compound & symmetry & case & observed & functional & remark & result \\
\hline
stannite-type CZGeS & - & - & - & HSE & - & mean atomic volume 18.9 Å^3/atom \\
orthorhombic yttrium tungsten nitride Y$_2$WN$_4$ & Pnma & - & - & r²SCAN & - & mean atomic volume 15.4 Å^3/atom \\
hexagonal thorium disilicide & P6/mmm & spin-orbit: if heavy & - & Eliashberg theory (on r²SCAN's linear response, with PBEsol's spin-orbit correction) & - & intrinsic coherence length ξ$_0$ (r²SCAN, SOC-corrected where applicable) 1184 nm; λ$_{ep}$⟨(ħω)²⟩ in r²SCAN, including any correction for spin–orbit coupling 361 meV² \\
Cs3InSb2 & Pnma & - & - & r²SCAN+rVV10 & - & mass density 4.76 g/cc; formation energy ΔE$_{cp}$ relative to the most competing phases -6 meV per atom; cohesive energy (E$_{coh}$) 2.37 eV per atom \\
Sn4Sb & C2/m & - & - & r²SCAN & - & spin polarization of the current (negative for minority spin) 0.00 %; lowest plasma frequency ω$_p$ along any direction 7.90 eV; largest principal value of the plasma frequency tensor 8.44 eV; product of bulk resistivity and electron mean free path 9.3 10⁻¹⁶ Ω m²; ρλ along the best axis 8.7 10⁻¹⁶ Ω m²; product of bulk resistivity and mean free path along the least favourable axis 9.9 10⁻¹⁶ Ω m² \\
monoclinic molybdic oxide & P2/c & - & MoO3 (Pnma): volume 12.69 Å³/atom (diffraction) & r²SCAN & - & mean atomic volume 13.5 Å^3/atom \\
cubic nickel vanadium oxide Ni$_6$VO$_8$ & Fm$\bar{3}$m & - & - & r²SCAN+U & - & mean atomic volume 9.7 Å^3/atom \\
trigonal YSi$_9$O$_2$ & P$\bar{3}$m1 & - & - & r²SCAN & - & magnetic moment per atom 0.00 μB per atom \\
MgNiO2 & R-3m & temperature: 300 & - & Boltzmann equation in r²SCAN+U & without scattering by spins & isotropically averaged lattice contribution to the thermal conductivity at 300 K (DFT+U, r2SCAN functional) 25.8 W/(m·K); κ$_{lat}$ along the lowest-conductivity axis (T = 300 K, BTE, r²SCAN+U) 22.71 W/(m·K); r2SCAN+U Boltzmann-transport phonon thermal conductivity anisotropy factor (highest/lowest direction) at T = 300 K 1.21 \\
hexagonal strontium iridium oxide Sr$_3$Ir$_2$O$_8$ & P$\bar{6}$ & temperature: 300 & - & Boltzmann equation in PET-OMat, on a structure that the potential relaxed and DFT didn't & without scattering by spins & MLIP-based phonon thermal conductivity in the b direction at 300 K from Boltzmann transport theory 2.01 W/(m·K); MLIP-based BTE lattice thermal conductivity along c at 300 K 9.99 W/(m·K) \\
monoclinic SiSeS & P2$_1$/c & - & - & HSE06 with spin-orbit coupling where it matters, at 300 K & - & HSE06 hole DOS mass 8.77 m0 \\
YSc7O7 & F-43m & - & - & r²SCAN & - & enthalpy of formation -2.90 eV per atom \\
tetragonal Ti-Ga compound TiGa$_3$ & I4/mmm & - & - & r²SCAN & - & spin polarization of the current (negative for minority spin) 0.00 %; lowest plasma frequency ω$_p$ along any direction 3.07 eV; largest principal value of the plasma frequency tensor 4.72 eV; product of bulk resistivity and electron mean free path 19.3 10⁻¹⁶ Ω m²; ρλ along the best axis 15.8 10⁻¹⁶ Ω m²; product of bulk resistivity and mean free path along the least favourable axis 34.0 10⁻¹⁶ Ω m² \\
orthorhombic Cr$_2$BeSiB$_2$ & Amm2 & (113)-oriented surface, NSP calculation & - & r²SCAN & - & E$_{surf}$ 2.86 J m⁻² \\
rhombohedral magnesium gallium nitride Mg$_3$Ga$_3$N$_5$ & R3m & - & - & HSE & - & calculated direct band gap 2.30 eV; calculated band gap with SOC 2.29 eV; mass density 4.52 g/cc; formation energy ΔE$_{cp}$ relative to the most competing phases 58 meV per atom \\
Cs6MgTl6Sn6 & R-3 & - & - & r²SCAN & - & B$_0$ 14 GPa \\
hexagonal scandium oxysulphide & P6$_3$/mmc & - & - & r²SCAN & - & modulus of rigidity 75 GPa; Young's modulus 193 GPa \\
monoclinic BaSrPH & P2$_1$/c & - & - & r²SCAN+rVV10 & - & mean atomic volume 27.0 Å^3/atom \\
triclinic titanium tantalum iron antimonide TiTa$_4$Fe$_6$Sb$_5$ & P1 & - & - & r²SCAN+DMFT at 600 K with a fixed double counting & - & resistivity change with the assumed scattering rate scaled by 0.1 28 %; paramagnetic-state electron thermal conductivity at 600 K from dynamical mean-field theory 0.1 W/(m·K) \\
rhombohedral Sc$_2$B$_3$O & R$\bar{3}$m & - & - & r²SCAN & - & mass density 3.61 g/cc; formation energy ΔE$_{cp}$ relative to the most competing phases 144 meV per atom; cohesive energy (E$_{coh}$) 6.45 eV per atom; density of states at the Fermi level 0.16 per eV per atom \\
orthorhombic RuO$_2$F$_2$ & Cmce & element: O, hole: whole & - & r²SCAN, with a whole hole & - & first inflection point of the O K-edge with a full core hole 528.7 eV; photon energy of the first O K-edge NEXAFS peak (FCH) 529.1 eV; full-core-hole (FCH) O 1s photoabsorption cross section at the lowest-energy peak 3.165 Mb; energy of the strongest O K-edge peak (full core hole) 529.1 eV \\
Si3O6I & C2/m & no spin & - & r²SCAN+rVV10 & - & calculated direct band gap 1.56 eV \\
orthorhombic Lu$_3$Se$_2$S$_2$ & Cmmm & start: r²SCAN & - & G0W0 from r²SCAN & - & τ$_e$ at 2 eV (G₀W₀) 4.8 fs; single-shot GW inelastic MFP of excited electrons at 2 eV 2.7 nm; single-shot GW inelastic MFP of excited electrons at 5 eV 0.8 nm \\
trigonal Cu$_2$ZnGaSi$_2$P$_3$S$_3$ & P3$_1$ & carriers: electrons & - & HSE06 with spin-orbit coupling where it matters, at 300 K & - & electron density-of-states effective mass (HSE06) 1.93 m0 \\
monoclinic Li$_2$Ni$_3$SiO$_6$ & C2/m & - & - & r²SCAN & - & mass density 5.14 g/cc; cohesive energy (E$_{coh}$) 5.12 eV per atom \\
tetragonal calcium copper silicide CaCu$_4$Si$_3$ & P4/mmm & (103)-oriented surface & - & r²SCAN & - & E$_{surf}$ 1.20 J m⁻² \\
orthorhombic potassium uranium sulfide KUS$_3$ & Cmcm & - & - & HSE & - & calculated E$_g$ 2.05 eV \\
trigonal AgCd$_3$Ga$_5$AlN$_6$ & P3m1 & - & - & r²SCAN & - & enthalpy of formation -0.53 eV per atom \\
rhombohedral Zr$_3$B$_4$N & R$\bar{3}$m & - & - & r²SCAN & - & enthalpy of formation -1.25 eV per atom \\
cubic barium palladium titanium oxide BaPd$_3$Ti$_4$O$_{12}$ & I23 & - & - & HSE & - & calculated direct band gap 2.02 eV; calculated band gap with SOC 1.97 eV \\
monoclinic Sb$_2$TeO$_8$ & P2$_1$/c & - & - & r²SCAN+rVV10 & - & mass density 6.64 g/cc; formation energy ΔE$_{cp}$ relative to the most competing phases 3 meV per atom; cohesive energy (E$_{coh}$) 4.12 eV per atom \\
rhombohedral strontium silver antimonide SrAg$_4$Sb$_2$ & R$\bar{3}$m & - & - & r²SCAN+rVV10 & - & magnetic moment per atom 0.00 μB per atom \\